Computed values

In3Rh2Sc3 (space group P-62m)
functional: r2SCAN
compression modulus: 100 GPa

Td-molybdenum ditelluride
functional: r2SCAN+rVV10
compression modulus: 40 GPa
lab value: MoTe2 (P63/mmc): bulk modulus = 39.4 GPa (by x-ray diffraction under pressure, on a powder)

Re2S3Se (space group P-1)
functional: r2SCAN+rVV10
compression modulus: 57 GPa

Aurivillius-phase strontium bismuth tantalate (space group Cmc2_1)
functional: r2SCAN
compression modulus: 87 GPa